Calculations on cadmium selenate (CdSeO₄) [Cmcm, no. 63] with GGA-PBE yield a softest optical mode frequency at q = 0 (negative if unstable) of 54.84 cm-1.
With r²SCAN, we obtain for As2 Ca1 O6 [P3̄1m, no. 162] (remark: doubtful) a directional harmonic mean hole mass ⟨1/mh*⟩⁻¹ of 3.325 m₀.
Calculations on mercuric oxide (HgO) [Imm2, no. 44] with PBE+D4 yield a structural energy difference relative to the Pnma form of 111.5 meV atom⁻¹.
Calculations on CaPbTi2O6 [Pmm2] with MACE-MPA-0 (machine-learned potential) yield a softest optical mode frequency at q = 0 (negative if unstable) of 76.82 cm-1.
Calculations on bcc molybdenum with r²SCAN yield an electronic density of states near the Fermi level (within about 0.2 eV) of 0.562 states/eV per atom, an average electron speed at the Fermi level of 8.382 10⁵ m/s, a GH of 127.6 GPa, a Young's modulus (Voigt–Reuss–Hill average) of 331.5 GPa, an elastic stiffness constant C11 of 496.6 GPa and an elastic stiffness constant C12 of 164.3 GPa. As measured, it has a shear modulus of 122 GPa (bcc), a Young's modulus of 325 GPa (bcc, 298 K), a C11 of 459 GPa (single crystal, 298 K) and a C12 of 176 GPa (single crystal, 293 K, ultrasonic).
With GGA-PBEsol, we obtain for lithium gallate (LiGaO₂) [Pna2₁, no. 33] (-0.5% uniaxial strain along [010]) a volume of 11 Å3/atom. As measured, unstrained LiGaO2 (Pna21) has a volume of 10.75 Å³/atom (diffraction).
Calculations on Cr1 P8 Ta1 [C2, no. 5] (-1% biaxial strain in the (001) plane) with GGA-PBEsol yield an electronic density of states near the Fermi level (within about 0.2 eV) of 0.250 states/eV per atom, an energy difference ΔE with respect to the unstrained lattice of 3.893 meV atom⁻¹ and a direction-averaged in-plane stress σip (positive for tension) of -3.934 GPa.
Calculations on La2Al3In [Pmm2] (-1% biaxial strain in the (001) plane) with r²SCAN yield an electronic density of states near the Fermi level (within about 0.2 eV) of 0.471 states/eV per atom.